LaFrS2 (space group P63/mmc, No. 194), with the lattice vectors of FrLuS2 by PBEsol -> computed band gap 1.88 eV
Zn4Cu3Au (space group P4/mmm, No. 123), +3% shear deformation between [100] and [001] by PBEsol -> computed band gap 0.00 eV
In2GaAlP3As (space group Cm) by PBE0 -> computed band gap 2.46 eV
CoPtO2 (space group R-3m, No. 166), +1.5% shear deformation between [1-100] and [11-20] by BEEF-vdW -> computed band gap 0.00 eV [expt.: unstrained CoPtO2 (delafossite 3R, R-3m): band gap = 0 eV (metallic, no gap)]
TaNb2TiC3 (space group R3m, No. 160) by HSE06 -> computed band gap 0.00 eV
CsKS (space group P4/nmm) by DSH -> computed band gap 4.39 eV
LiNa2PSe4 (space group I-4, No. 82) by HSE06 -> computed band gap 2.40 eV
Ni3PdGe2 (space group P4mm, No. 99) by HISS -> computed band gap 0.00 eV
WNbC (space group P3m1, No. 156) by optB88-vdW -> computed band gap 0.00 eV
c-Hf3N4, ε = +3% along [110], all other strain components zero by GW (G0W0 from r2SCAN) -> computed band gap 1.62 eV [expt.: unstrained Hf3N4 (I-43d): band gap = 2.05 eV (soft X-ray absorption and emission spectroscopy)]
Al5BN6 (space group P31m, No. 157), ε = +3% along [0001], all other strain components zero by r2SCAN -> computed band gap 5.07 eV
CuHg2GaTe4 (space group Cm) by HSE06 -> computed band gap 0.25 eV
ordered GdAs0.2Sb0.8 (space group I4/mmm, No. 139), with the lattice vectors of Y5AsSb4 by r2SCAN -> computed band gap 0.00 eV
Cd2Hg2SeTe3 (space group Fmm2, No. 42) by HSE06 -> computed band gap 0.61 eV
NiCrSe2 (space group P-31m, No. 162) by N12 (remark: not the ground state) -> computed band gap 0.00 eV
Ga2Al4Ca3 (space group P-62m, No. 189) by HSE06 -> computed band gap 0.00 eV
Li3Sn (space group Fm-3m), at 3 GPa by r2SCAN -> computed band gap 0.00 eV
InAl3As4 (space group Pmm2) by HSE06 -> computed band gap 1.99 eV
ZnSrSi (space group P63/mmc, No. 194) by PBEsol+U -> computed band gap 0.00 eV
ZnAg2 (space group I4/mmm, No. 139), biaxial ε∥ = +2.4%, (100) plane by HSE06 -> computed band gap 0.00 eV
CdSiPAs (space group I212121), on the lattice of MgSiPAs by r2SCANh -> computed band gap 1.80 eV
alpha-KHF2 (space group I4/mcm, No. 140) by HSE06 -> computed band gap 9.40 eV
Sc4Si3GeO14 (space group Pm, No. 6) by LDA -> computed band gap 4.52 eV
CrSeTe (space group P3m1) by PBEsol+DMFT -> computed band gap 0.00 eV